Computed values

PBEsol gives InKO₂ (P6₃/mmc, No. 194) (remark: without LO-TO splitting) a maximum zone-center phonon frequency (no LO-TO splitting) of 497 1/cm.

HSE06 gives InCu₂ (C2/c, No. 15) (+2.4% (010) biaxial strain) (remark: without LO-TO splitting) a maximum zone-center phonon frequency (no LO-TO splitting) of 187 1/cm.

SevenNet-0 (machine-learned potential) gives AuCrLu₂C (P4/mmm, No. 123) (pressurized to 4 GPa) (remark: without LO-TO splitting) a maximum zone-center phonon frequency (no LO-TO splitting) of 625 1/cm.

MACE-MPA-0 (machine-learned potential) predicts that PbCs₂I₄ (C2/m, No. 12) (remark: without LO-TO splitting) has a maximum zone-center phonon frequency (no LO-TO splitting) of 89 1/cm.

HSE06+D3 predicts that GaSF (R3m) (at 6 GPa) (remark: without LO-TO splitting) has a maximum zone-center phonon frequency (no LO-TO splitting) of 648 1/cm.

PBEsol predicts that V2SiSb3 (P-4m2) (remark: without LO-TO splitting) has a maximum zone-center phonon frequency (no LO-TO splitting) of 347 1/cm.

r2SCAN gives VTa₂SiC₄ (P3m1, No. 156) (at the lattice parameters of Ta₂NbSiC₄) (remark: without LO-TO splitting) a maximum zone-center phonon frequency (no LO-TO splitting) of 653 1/cm.

HSE06 gives In₃Os (P4₂/mnm, No. 136) (remark: without LO-TO splitting) a maximum zone-center phonon frequency (no LO-TO splitting) of 234 1/cm.

MACE-MPA-0 (machine-learned potential) gives chalcostibite CuSbS₂ (-2.4% uniaxial strain parallel to [010]) (remark: without LO-TO splitting) a maximum zone-center phonon frequency (no LO-TO splitting) of 304 1/cm. Measurements on CuSbS2 (chalcostibite, Pnma) find a highest zone-centre phonon of 335 cm⁻¹ (film, Raman).

HISS gives Mg₂CdS₂Se (R3m, No. 160) (pressurized to 8 GPa) (remark: without LO-TO splitting) a maximum zone-center phonon frequency (no LO-TO splitting) of 401 1/cm.

rev-vdW-DF2 predicts that fluorite-type SrCl₂ (under uniaxial strain of -2.4% in the [110] direction, other dimensions fixed) (remark: without LO-TO splitting) has a maximum zone-center phonon frequency (no LO-TO splitting) of 195 1/cm.

LDA predicts that ZnTe (P6₄22, No. 181) (+1.2% (11-20) biaxial strain) (remark: without LO-TO splitting) has a maximum zone-center phonon frequency (no LO-TO splitting) of 201 1/cm. When unstrained ZnTe (F-43m) is measured, the highest zone-centre phonon is 176.8 cm⁻¹ (inelastic neutron scattering at room temperature).

MACE-MPA-0 (machine-learned potential) gives Bi₆Mg₄O₁₃ (Amm2, No. 38) (remark: without LO-TO splitting) a maximum zone-center phonon frequency (no LO-TO splitting) of 681 1/cm.

SevenNet-0 (machine-learned potential) gives Ti₂YN₃ (I4/mmm, No. 139) (pressurized to 3 GPa) (remark: without LO-TO splitting) a maximum zone-center phonon frequency (no LO-TO splitting) of 536 1/cm.

LDA gives TlYSSe (P-6m2, No. 187) (remark: without LO-TO splitting) a maximum zone-center phonon frequency (no LO-TO splitting) of 288 1/cm.

PBEsol predicts that CuZn₂Pd₅ (I4/mmm, No. 139) (remark: without LO-TO splitting) has a maximum zone-center phonon frequency (no LO-TO splitting) of 257 1/cm.

PET-OMAD-S (machine-learned potential) gives AuInSb₂ (P3m1, No. 156) (remark: without LO-TO splitting) a maximum zone-center phonon frequency (no LO-TO splitting) of 170 1/cm.

PBEsol gives CsKAgSb (P21/m) (-3.6% biaxial strain in the (001) plane) (remark: without LO-TO splitting) a maximum zone-center phonon frequency (no LO-TO splitting) of 200 1/cm.

PBEsol predicts that ScAg₂BO₄ (I-4, No. 82) (remark: without LO-TO splitting) has a maximum zone-center phonon frequency (no LO-TO splitting) of 848 1/cm.

r2SCAN gives Sn2PbSi (P3m1) (remark: without LO-TO splitting) a maximum zone-center phonon frequency (no LO-TO splitting) of 404 1/cm.

SevenNet-0+D3(BJ) (machine-learned potential) predicts that TaAlCa₂O₆ (Fm-3m, No. 225) (remark: without LO-TO splitting) has a maximum zone-center phonon frequency (no LO-TO splitting) of 942 1/cm.

PBEsol predicts that AuNi₂Pt₃ (P4/mmm, No. 123) (remark: without LO-TO splitting) has a maximum zone-center phonon frequency (no LO-TO splitting) of 248 1/cm.

PET-OMat-S (machine-learned potential) gives Ti₄Ag (I4/mmm, No. 139) (shear strain of +4.5% between the [100] and [001] directions) (remark: without LO-TO splitting) a maximum zone-center phonon frequency (no LO-TO splitting) of 252 1/cm.

r2SCAN gives AlB₃N₄ (P-4m2, No. 115) (remark: without LO-TO splitting) a maximum zone-center phonon frequency (no LO-TO splitting) of 1184 1/cm.

r2SCAN predicts that Fe₂As₂O₇ (C2/m, No. 12) (at the lattice parameters of Fe₂P₂O₇) (remark: without LO-TO splitting) has a maximum zone-center phonon frequency (no LO-TO splitting) of 1004 1/cm.

PET-OMAD-S (machine-learned potential) gives CoVGe (F-43m, No. 216) (remark: without LO-TO splitting) a maximum zone-center phonon frequency (no LO-TO splitting) of 302 1/cm.

SG4 predicts that Li₂Te (P6₃/mmc, No. 194) (remark: without LO-TO splitting) has a maximum zone-center phonon frequency (no LO-TO splitting) of 482 1/cm.

PBEsol predicts that Ti₂HfGeO₈ (Imm2, No. 44) (remark: without LO-TO splitting) has a maximum zone-center phonon frequency (no LO-TO splitting) of 801 1/cm.

MACE-MPA-0 (machine-learned potential) predicts that Cr₂ZrSiC₄ (P3m1, No. 156) (remark: without LO-TO splitting) has a maximum zone-center phonon frequency (no LO-TO splitting) of 611 1/cm.

HSE06 gives Ag₂LaMg (R-3m, No. 166) (remark: without LO-TO splitting) a maximum zone-center phonon frequency (no LO-TO splitting) of 220 1/cm.

HSE06 predicts that Mo₂Ge (P-31m, No. 162) (remark: doubtful: it relaxed to a cell whose proportions differ from the given one's by over 8%; without LO-TO splitting) has a maximum zone-center phonon frequency (no LO-TO splitting) of 312 1/cm.

PBEsol predicts that In₃Cd₃P₃Se₂S (Cm, No. 8) (remark: without LO-TO splitting) has a maximum zone-center phonon frequency (no LO-TO splitting) of 339 1/cm.